| compound | symmetry | system | functional | remark | atomic volume [A^3/atom] | experiment |
|---|---|---|---|---|---|---|
| Sn2SSe | Pmn2_1 | - | rev-vdW-DF2 | - | 25.9 | - |
| InBAs2 | P-4m2 | - | PBEsol+D3(BJ) | - | 19.5 | - |
| Mo2SeTe3 | Pm | -1% equibiaxial strain in (001) | LDA | - | 23.4 | - |
| 4H-silicon | - | +1% equibiaxial strain in (11-20) | modified Tersoff (force field) | - | 20.3 | unstrained Si (Fd-3m): volume = 20.02 Å³/atom (298 K, diffraction) |
| SnGeSi2O8 | P2/m | +0.75% equibiaxial strain in (001) | rigid-ion Morse (force field) | - | 9.5 | - |
| diamond-cubic germanium | Fd-3m | - | r2SCAN | - | 22.9 | volume = 22.63 Å³/atom (diffraction) |
| PdCs2F6 | Fm-3m | - | SevenNet-0+D3(BJ) (machine-learned potential) | - | 20.2 | volume = 20.25 Å³/atom (diffraction) |
| HfSi (hafnium monosilicide) | P6_3/mmc | - | PET-OMAD-S (machine-learned potential) | - | 19.4 | HfSi (Pnma): volume = 16.97 Å³/atom (diffraction) |
| ZnSiN2 (zinc silicon nitride) | P3m1 | +0.5% [0001] uniaxial strain | WC | - | 10.5 | - |
| ScInN2 | I41/amd | at 15 GPa | SevenNet-0+D3(BJ) (machine-learned potential) | - | 11.1 | - |
| RuCoAl2 | P4/mmm | -1% uniaxial strain along [110] | PET-OMat-S (machine-learned potential) | - | 12.6 | - |
| CrZrHf2N4 | Pmm2 | - | MACE-MPA-0 (machine-learned potential) | - | 11.2 | - |
| Pd2CoMn | Pmmm | +0.5% [001] uniaxial strain | MACE-MPA-0 (machine-learned potential) | - | 14.3 | - |
| K2TeBrF6 | Fm-3m | pressure: 1 GPa | MACE-MPA-0 (machine-learned potential) | - | 22.1 | - |
| GaPSe4 | I-4 | -3.6% equibiaxial strain in (001) | revPBE+D3(BJ) | doubtful: it relaxed to a cell whose proportions differ from the given one's by over 8% | 23.5 | - |
| Sn3SSe2 | P-3m1 | - | LDA | - | 22.4 | - |
| alpha-Ti | P63/mmc | - | EAM (force field) | - | 17.9 | volume = 17.66 Å³/atom (diffraction) |
| CuRu | P-6m2 | - | PBEsol | - | 12.7 | - |
| GaNbO4 (gallium niobate) | Pmc2_1 | - | PBEsol | - | 16.0 | GaNbO4 (C2): volume = 12.59 Å³/atom (diffraction) |
| GaInN2 | P-4m2 | - | PBEsol | - | 13.3 | - |
| PdCo | R-3m | +2.25% [0001] uniaxial strain | MEAM (force field) | - | 13.2 | - |
| Ti2RbCP | P4mm | - | PET-MAD-S 1.6 (machine-learned potential) | - | 23.1 | - |
| Pb4AgSe4S4 | R3m | - | RPBE | - | 31.5 | - |
| RuMoN2 | P-3m1 | - | PBE | doubtful: the cells may differ in a second way, such as a distortion that only some of them made, so their differences needn't come from the stated change | 10.0 | - |
| Ti3CrMo2N6 | P-6 | -1.5% biaxial strain in the (0001) plane | SevenNet-0 (machine-learned potential) | - | 10.4 | - |
| GaIn5P6 | P31m | - | PET-OMAD-S (machine-learned potential) | - | 24.5 | - |
| wurtzite GaN | P63mc | -1.5% biaxial strain in the (11-20) plane | GFN1-xTB (tight binding) | - | 12.7 | unstrained GaN (P63mc): volume = 11.52 Å³/atom (diffraction) |
| InBa2SbSe5 | Cmc2_1 | +0.75% [001] uniaxial strain | PBEsol | - | 29.3 | unstrained InBa2SbSe5 (Cmc21): volume = 29.56 Å³/atom (153 K, diffraction) |
| SiSn | P63mc | - | r2SCAN | - | 27.2 | - |
| AlZr | P4/mmm | - | r2SCAN | - | 19.2 | - |
| NiCoPd2 | P3m1 | - | MACE-MPA-0 (machine-learned potential) | - | 13.4 | - |
| ZnSnO2 | P4mm | - | LDA | - | 15.4 | - |